DFT results

Crystal; Space group; Functional; V/N [Å^3/atom]; experimental value
monoclinic Mg₄In₂Ga₅; No. 10; r²SCAN; 19.9; -
Na2CaMnBr6; R3; r²SCAN+U+rVV10; 28.5; -
Sr6PN2; R-3; r²SCAN+rVV10; 32.6; -
orthorhombic ErPt₂Si; No. 62; r²SCAN; 17.1; -
orthorhombic Rb₃Np₂S₇; No. 65; r²SCAN+rVV10; 27.9; -
tetragonal Ba₂IrCuN; No. 123; r²SCAN+rVV10; 24.3; -
NaIrH2Cl8; C2/m; r²SCAN+rVV10; 22.1; -
Ti2Pd3; Cmcm; r²SCAN; 15.4; volume = 15.33 Å³/atom (diffraction)
tetragonal In₂GeTe₄; No. 121; r²SCAN+rVV10; 35.7; -
tetragonal Ba₂Au₄Zn₃Al; No. 115; r²SCAN; 22.7; -
tetragonal Sr₂PdAgN; No. 123; r²SCAN; 22.5; -
orthorhombic NiIrSn₂; No. 51; r²SCAN; 18.4; -